compound; space group; system; theory; volume [Å³ per atom]; observed
In₃La₄Ni; Pmm2, #25; -; HSE06; 30.4; -
Al₂BeSeTe₃; P1, #1; +3% uniaxial strain along [100]; r2SCAN; 27.8; -
InGa4As3NSb; Cm; -; PBEsol; 21.9; -
AlAuTi; F-43m, #216; -; PBEsol; 18.4; -
CaGeZn₃; I4mm, #107; -; PBEsol; 18.1; -
anti-La2O3-type trimagnesium dinitride; -; -; optB88-vdW; 11.9; -
C₂Hf₄PSb; P-6m2, #187; -; r2SCAN+rVV10; 16.1; -
S₂Se₄SnZr₂; P3m1, #156; -; r2SCAN+D3(BJ); 24.7; -
ClF₃H₂Na₂; Pm, #6; +1.5% biaxial strain in the (001) plane; r2SCAN; 14.3; -
In2Ga3P2As3; Imm2; -; PBEsol; 23.7; -
ordered Cd₀.₂₅Hg₀.₂₅Zn₀.₅Se; R3m, #160; -; Stillinger-Weber (force field); 25.2; -
CLiNS; R3m, #160; -; PBEsol; 20.4; -
NbSi4C5; P3m1; -; r2SCAN; 11.1; -
ScSn₂Y; Pm, #6; -; HSE06; 25.6; -
CuAlO2; Pna21; -; optPBE-vdW; 11.5; CuAlO2 (R-3m): volume 10.04 Å³/atom (diffraction)
PtTa; Cmcm, #63; -; HSE12s; 16.5; -